GAM gives rhombohedral CrP2Se6 (space group R3) (biaxial ε∥ = +3%, (0001) plane) a density of states within about 0.2 eV of the Fermi energy of 0.548 states/eV per atom, a spin polarisation in the vicinity of the Fermi level of 88.92 % and a maximum local spin moment of 3.084 μB. optB88-vdW predicts that triclinic ZnSnGePAs (space group P1) (biaxial ε∥ = +1%, (001) plane) has a density of states within about 0.2 eV of the Fermi energy of 0.035 states/eV per atom. TM predicts that PdNi3Si2 (space group P-6m2) (on the lattice of CoNi3Si2) has a density of states within about 0.2 eV of the Fermi energy of 0.520 states/eV per atom. HSE06 gives orthorhombic Fe4Cu3Pt2 (space group Imm2) a density of states within about 0.2 eV of the Fermi energy of 0.274 states/eV per atom, a spin polarisation in the vicinity of the Fermi level of -34.76 % and a maximum local spin moment of 3.445 μB. r2SCAN gives B2 NiMn (+1% uniaxial strain parallel to [001]) a density of states within about 0.2 eV of the Fermi energy of 0.520 states/eV per atom, a mean carrier speed at the Fermi energy of 4.209 10⁵ m/s, a spin polarisation in the vicinity of the Fermi level of -38.22 %, a maximum local spin moment of 3.876 μB, an energy difference ΔE with respect to the unstrained lattice of 0.398 meV/atom and a stress along the uniaxial loading direction (positive for tension) of 0.711 GPa. WC predicts that tetragonal Ca2CuO2Cl2 (space group I4/mmm) has a density of states within about 0.2 eV of the Fermi energy of 0.126 states/eV per atom. r2SCAN predicts that monoclinic Pd3Si4 (space group C2/m) (biaxial ε∥ = +2%, (100) plane) (remark: doubtful: the average over energy may be far from the value at the Fermi level itself, and can even change the other way) has a density of states within about 0.2 eV of the Fermi energy of 0.327 states/eV per atom. WC gives Zr4RuAlC2 (space group P-6m2) (at 12 GPa) a density of states within about 0.2 eV of the Fermi energy of 0.595 states/eV per atom. SCAN+rVV10 predicts that hexagonal TmAuGe (space group P63mc) has a density of states within about 0.2 eV of the Fermi energy of 1.756 states/eV per atom, a spin polarisation in the vicinity of the Fermi level of -89.25 % and a maximum local spin moment of 1.692 μB. r2SCAN predicts that L10 FeNi (space group P4/mmm) (+2.4% uniaxial strain along [001]) has a density of states within about 0.2 eV of the Fermi energy of 0.559 states/eV per atom, a mean carrier speed at the Fermi energy of 5.364 10⁵ m/s, a spin polarisation in the vicinity of the Fermi level of -50.79 % and a maximum local spin moment of 2.842 μB. As measured, unstrained Fe0.5Ni0.5 (alloy, Fm-3m) has an ordered moment of 2.6 μB (for Fe, neutron diffraction and magnetometry). SCAN predicts that L12 Pt3Ag (space group Pm-3m) (+0.75% uniaxial strain parallel to [111]) (remark: doubtful) has a density of states within about 0.2 eV of the Fermi energy of 0.863 states/eV per atom. HISS gives tetragonal Ti7Sn (space group I4/mmm) a density of states within about 0.2 eV of the Fermi energy of 0.254 states/eV per atom, a spin polarisation in the vicinity of the Fermi level of -15.23 % and a maximum local spin moment of 1.136 μB. HISS gives phi-AgIn2 (uniaxial ε_[001] = +1.5%, ε⊥ = 0) a density of states within about 0.2 eV of the Fermi energy of 0.327 states/eV per atom. LDA predicts that NaMnAs (space group P4/nmm) (remark: not the ground state) has a density of states within about 0.2 eV of the Fermi energy of 0.601 states/eV per atom, a spin polarisation in the vicinity of the Fermi level of 3.32 % and a maximum local spin moment of 1.740 μB. As measured, NaMnAs (P4/nmm) has an ordered moment of 4.01 μB (for Mn, at 14 K, by neutron diffraction). optB88-vdW predicts that L12-ordered Au3Cu (+2% equibiaxial strain in (111), other strain components zero) (remark: doubtful) has a density of states within about 0.2 eV of the Fermi energy of 0.330 states/eV per atom and a mean carrier speed at the Fermi energy of 8.769 10⁵ m/s. rVV10 predicts that rhombohedral In3Se4 (space group R-3m) (P = 4 GPa) has a density of states within about 0.2 eV of the Fermi energy of 0.182 states/eV per atom. vdW-DF2 predicts that cubic TiTcPdAl (space group F-43m) has a density of states within about 0.2 eV of the Fermi energy of 0.197 states/eV per atom, a mean carrier speed at the Fermi energy of 2.651 10⁵ m/s, a shear modulus (VRH average) of 78.45 GPa, a Hill-averaged Young's modulus of 202.3 GPa, a c11 of 264.0 GPa and a c12 of 108.0 GPa. PBEsol predicts that hexagonal Sc3Sn3Si2 (space group P-62m) (+3.6% [1-100]/[11-20] shear strain) has a density of states within about 0.2 eV of the Fermi energy of 0.523 states/eV per atom, an energy difference ΔE with respect to the unstrained lattice of -0.532 meV/atom and a shear stress of 0.187 GPa. PBEsol gives trigonal Ni2In3 (space group P-3m1) (-2.4% uniaxial strain parallel to [0001]) a density of states within about 0.2 eV of the Fermi energy of 0.347 states/eV per atom and a stress along the uniaxial loading direction (positive for tension) of -4.447 GPa. r2SCAN gives tetragonal FeCo8 (space group I4/mmm) a density of states within about 0.2 eV of the Fermi energy of 0.685 states/eV per atom, a spin polarisation in the vicinity of the Fermi level of -64.28 % and a maximum local spin moment of 2.812 μB. r2SCAN predicts that TiAgPtAl (space group I-4m2) (on the lattice of TiCoPtAl) has a density of states within about 0.2 eV of the Fermi energy of 0.337 states/eV per atom and a mean carrier speed at the Fermi energy of 2.545 10⁵ m/s. r2SCAN predicts that orthorhombic W2Nb3Ni (space group Pmmm) has a density of states within about 0.2 eV of the Fermi energy of 0.824 states/eV per atom. vdW-DF gives trigonal Ca2PdAu3In2 (space group P3m1) a density of states within about 0.2 eV of the Fermi energy of 0.469 states/eV per atom. LDA predicts that Ti3MoRu3Co (space group P4mm) has a density of states within about 0.2 eV of the Fermi energy of 0.772 states/eV per atom, a spin polarisation in the vicinity of the Fermi level of -5.70 % and a maximum local spin moment of 1.138 μB.